First-principles data

[HSE06] cubic LiAu2Al [Fm-3m], with the lattice vectors of ZrAu2Al: calculated band gap = 0.00 eV
[GGA-PBEsol] tetragonal KNaMnH6 [P4/nmm]: volume = 12.4 Å3/atom
[revM11] Rb2Au2SeS5 [C2], on the lattice of K2Au2SeS5: calculated band gap = 7.49 eV
[MS2] trigonal LaPtAlO6 [P312]: density of states within about 0.2 eV of the Fermi energy = 0.901 states/eV per atom
[GGA-PBEsol] tetragonal LaCo2B2 [I4/mmm], -1.5% uniaxial strain parallel to [001]: density of states within about 0.2 eV of the Fermi energy = 0.425 states/eV per atom, energy relative to the unstrained structure = 1.425 meV per atom, longitudinal stress in uniaxial tension (+) or compression (−) = -2.441 GPa
[HSE06] orthorhombic Hg3ZnS2Se2 [Cmm2], -2% uniaxial strain parallel to [100]: calculated minimum direct band gap = 0.607 eV
[vdW-DF-C09] tetragonal W5Mn3 [P4/mmm] (remark: doubtful: it includes the strain energy of another functional's geometry): formation energy = 0.19 eV atom⁻¹
[GGA-PBEsol] tetragonal Hf3Mn2Ag [P4/mmm], at 10 GPa: density of states within about 0.2 eV of the Fermi energy = 0.763 states/eV per atom
[HSEsol+SOC] monoclinic La3Cu2Sn4 [C2/m]: volume = 25.7 Å3/atom
[WC] trigonal In5GaP6 [P3m1]: m_e* = 0.06 mₑ
[r2SCAN+rVV10] HfZr3O8 [P1], +1.5% biaxial strain in the (001) plane, other dimensions held: orientationally averaged effective hole mass (harmonic average) = 1.836 mₑ
[SCAN+rVV10] tetragonal MoNi4 [I4/m], -0.75% uniaxial strain parallel to [110]: calculated band gap = 0.00 eV; vs measured: unstrained MoNi4 (I4/m): band gap = 0 eV (metallic, no gap)
[revTPSS] monoclinic Pb2Sn2MgCdTe6 [C2]: density of states within about 0.4 eV of the Fermi energy = 0.123 states/eV per atom
[PBEsol+SOC] L12 Ni3In: magnetization M = 0.18 μ_B/atom
[HSE06] monoclinic Cs2RbKCd4Sb4 [C2/m], at 6 GPa (remark: doubtful: the cell's symmetry or starting geometry may have kept it from a lower structure): calculated minimum direct band gap = 0.740 eV
[r²SCAN] orthorhombic TaAsS [Immm]: calculated band gap = 0.00 eV